Calculated properties

yttrium scandium fluoride YScF₆ (P3̄m1) / GGA-PBE / cell volume per atom 13.7 Å^3/atom
Nb-W-Mo compound NbWMo (P3m1) / r²SCAN / cell volume per atom 16.4 Å^3/atom
Sr-Pb compound SrPb (Cmcm), +2% axial strain in the [100] direction / PBE+D3 / cell volume per atom 37.2 Å^3/atom; vs measured: unstrained SrPb (Cmcm): volume = 35.66 Å³/atom (diffraction)
magnesium cadmium zinc oxide MgCdZn₂O₄ (P3m1) / GGA-PBEsol / cell volume per atom 12.8 Å^3/atom
cesium gallium rhenium oxide CsGaRe₂O₆ (P4/mmm) / MACE-MPA-0 (machine-learned potential) / cell volume per atom 13.8 Å^3/atom
AlB2-type NbB2 (P6/mmm), -1% uniaxial strain along [0001] / SevenNet-l3i5 (machine-learned potential) / cell volume per atom 9.3 Å^3/atom
indium aluminum nitride InAl₄N₅ (R3̄m), -2.25% (0001) biaxial strain / SevenNet-l3i5 (machine-learned potential) / cell volume per atom 9.0 Å^3/atom
gallium aluminum oxide Ga₃AlO₆ (R3), +2.4% axial strain in the [11̄00] direction / GGA-PBEsol / cell volume per atom 9.5 Å^3/atom
tantalum niobium molybdenum silicide TaNbMoSi₆ (P222₁), ordered P2221 structure with 0% unlike-atom pairs / PET-OMat-S (machine-learned potential) / cell volume per atom 14.3 Å^3/atom
Zr-Sn compound Zr₃Sn (Fm3̄m), +3% axial strain in the [111] direction / SevenNet-0 (machine-learned potential) / cell volume per atom 22.5 Å^3/atom; vs measured: unstrained Zr3Sn (Pm-3n): volume = 22.31 Å³/atom (diffraction)
hexagonal gallium(III) phosphide, +1.6% (101̄0) biaxial strain / GGA-PBEsol / cell volume per atom 21.1 Å^3/atom; vs measured: unstrained GaP (F-43m): volume = 20.24 Å³/atom (diffraction)
tantalum oxide Ta₆O (C2/m), -3% (001) biaxial strain / MACE-MPA-0 (machine-learned potential) / cell volume per atom 16.2 Å^3/atom
selenium (Se) (P3₁21) / GGA-PBEsol / cell volume per atom 24.0 Å^3/atom; vs measured: volume = 27.26 Å³/atom (diffraction)
CrMoN2 (P63/mmc) / GGA-PBE (remark: doubtful) / cell volume per atom 9.1 Å^3/atom
ZnCdH₂F₂ (Cmmm) / GGA-PBEsol / cell volume per atom 11.5 Å^3/atom
Sn₂HfGeO₈ (Pmmm), +1.6% (100) biaxial strain / GGA-PBEsol / cell volume per atom 11.9 Å^3/atom